{"compound": "monoclinic ordered Cd0.5Hg0.25Zn0.25S", "space_group": "#8", "method": "WC", "calculated direct gap Eg,dir [eV]": 0.585}
{"compound": "Ca3Mg6Sb2NAs3", "space_group": "P31m", "method": "HSE06", "calculated direct gap Eg,dir [eV]": 2.068, "directional harmonic mean hole mass ⟨1/mh*⟩⁻¹ [mₑ]": 0.401}
{"compound": "orthorhombic BaYCuS2Te", "space_group": "#63", "method": "SCAN0", "calculated direct gap Eg,dir [eV]": 2.224}
{"compound": "orthorhombic Ga2B4AsSb5", "space_group": "#25", "method": "r2SCAN", "remark": "doubtful: the gap is so narrow that the bands may be crossed or inverted", "calculated direct gap Eg,dir [eV]": 0.083}
{"compound": "rhombohedral ordered Cd0.4Hg0.6S", "space_group": "#160", "system": "+2.4% axial strain along [1-100] at fixed cross-section", "method": "PBEsol", "remark": "doubtful: the gap is so narrow that the bands may be crossed or inverted", "calculated direct gap Eg,dir [eV]": 0.073}
{"compound": "Pb4CdSe2Te3", "space_group": "R3m", "system": "on the lattice of Hg4CdSe2Te3", "method": "HSE06", "calculated direct gap Eg,dir [eV]": 0.854}
{"compound": "monoclinic SrBiO3", "system": "under biaxial strain of -1.5% in the (010) plane", "method": "HSE06", "calculated direct gap Eg,dir [eV]": 2.022, "median optical transition energy [eV]": 5.746}
{"compound": "monoclinic ordered CaS0.8Se0.2", "space_group": "#12", "system": "+2.25% [001]/[010] shear strain", "method": "HSE06", "calculated direct gap Eg,dir [eV]": 3.747, "energy difference ΔE with respect to the unstrained lattice [meV/atom]": 1.741, "τ_shear [GPa]": 1.038}
{"compound": "triclinic C6H6N2O2Te", "space_group": "#2", "system": "under biaxial strain of +1% in the (001) plane", "method": "rVV10", "calculated direct gap Eg,dir [eV]": 2.100}
{"compound": "C6H18Cl2N2Pd", "space_group": "C2/m", "method": "HSE12s", "calculated direct gap Eg,dir [eV]": 4.374}
{"compound": "orthorhombic Sr3GeO", "space_group": "#62", "system": "+2.4% axial strain along [010] at fixed cross-section", "method": "PBEsol0", "remark": "doubtful: the k-mesh, or the interpolation on it, may be too coarse", "calculated direct gap Eg,dir [eV]": 1.381}
{"compound": "triclinic ScPS4", "space_group": "#2", "system": "under biaxial strain of -1.5% in the (001) plane", "method": "HSE06+D3(BJ)", "calculated direct gap Eg,dir [eV]": 2.898}
{"compound": "GaBPAs", "space_group": "R3m", "method": "DD-RSH-CAM", "calculated direct gap Eg,dir [eV]": 1.889}
{"compound": "orthorhombic ordered Sn0.5Ge0.5Se", "space_group": "#31", "system": "uniaxial strain ε = +0.5% along [100]", "method": "HSE06", "calculated direct gap Eg,dir [eV]": 1.350}
{"compound": "orthorhombic BaAg2GeS4", "space_group": "#23", "method": "LDA", "calculated direct gap Eg,dir [eV]": 0.342}
{"compound": "trigonal BaB2F8", "space_group": "#164", "method": "HSE06", "calculated direct gap Eg,dir [eV]": 10.15}
{"compound": "cubic Kr", "space_group": "#225", "method": "HSE06+D3", "calculated direct gap Eg,dir [eV]": 8.646, "median optical transition energy [eV]": 14.24, "experimental value": "Kr (solid, Fm-3m): band gap 11.6 eV (single crystal)"}
{"compound": "tetragonal NaF5", "space_group": "#141", "method": "PBEsol", "calculated direct gap Eg,dir [eV]": 1.134}
{"compound": "rhombohedral Be3CdMg3S7", "space_group": "#160", "method": "PBEsol", "calculated direct gap Eg,dir [eV]": 2.218}
{"compound": "GaAl2B2P5", "space_group": "R3m", "system": "on the lattice of GaAl2B2As5", "method": "HSE06", "calculated direct gap Eg,dir [eV]": 1.568, "median optical transition energy [eV]": 5.483}
{"compound": "trigonal ZrSn4S4Se6", "space_group": "#156", "method": "HSE06+D3(BJ)", "calculated direct gap Eg,dir [eV]": 1.596, "median optical transition energy [eV]": 5.373}
{"compound": "monoclinic ordered CdSe0.75Te0.25", "space_group": "#8", "method": "mBJ", "calculated direct gap Eg,dir [eV]": 1.611}
{"compound": "tetragonal Sr5Bi2OS", "space_group": "#123", "method": "TASK", "calculated direct gap Eg,dir [eV]": 2.144}
{"compound": "KLi3H4Se4", "space_group": "P2", "method": "PBEsol", "calculated direct gap Eg,dir [eV]": 2.506}
{"compound": "C52H32N6", "space_group": "P-1", "system": "at 1.5 GPa", "method": "optPBE-vdW", "calculated direct gap Eg,dir [eV]": 1.375}
{"compound": "cubic AgBC4N4", "space_group": "#215", "method": "B1WC", "calculated direct gap Eg,dir [eV]": 5.920}
{"compound": "C4H6N4O3S2", "space_group": "P-1", "method": "HSEsol", "calculated direct gap Eg,dir [eV]": 4.465}
{"compound": "monoclinic ordered PbMg0.5Cd0.5SnSe3", "space_group": "#5", "system": "-1.5% biaxial strain parallel to (010), zero out-of-plane strain", "method": "BEEF-vdW", "calculated direct gap Eg,dir [eV]": 0.397}
{"compound": "monoclinic Ge3As2Sb", "space_group": "#12", "system": "under biaxial strain of +1.5% in the (001) plane", "method": "LDA", "remark": "doubtful: the gap is so narrow that the bands may be crossed or inverted", "calculated direct gap Eg,dir [eV]": 0.181}
{"compound": "rhombohedral LuSF", "space_group": "#166", "system": "+2.25% [0001]/[11-20] shear strain", "method": "HSE06", "calculated direct gap Eg,dir [eV]": 4.296, "directional harmonic mean hole mass ⟨1/mh*⟩⁻¹ [mₑ]": 0.536}
{"compound": "trigonal MnSe", "space_group": "#164", "system": "+2% biaxial strain parallel to (0001), zero out-of-plane strain", "method": "HSE06", "calculated direct gap Eg,dir [eV]": 2.735, "highest spin magnetic moment among all atomic sites [μ_B]": 4.444, "median optical transition energy [eV]": 6.339, "experimental value": "MnSe (F-43m): band gap 3.4 eV (film)"}
{"compound": "rhombohedral Ba2SBr2", "space_group": "#166", "method": "GW (G₀W₀@HSE06)", "calculated direct gap Eg,dir [eV]": 5.574}